Computed values

compound, space group, case, method, V/N [Å³ per atom], measured
tetragonal PbTiO3, -, +4.5% biaxial strain in the (110) plane, r2SCAN, 14.0, "unstrained PbTiO3 (P4mm): volume 12.66 Å³/atom (90 K, diffraction)"
B2PSb, "R3m, rhombohedral", -, optB88-vdW, 15.1, -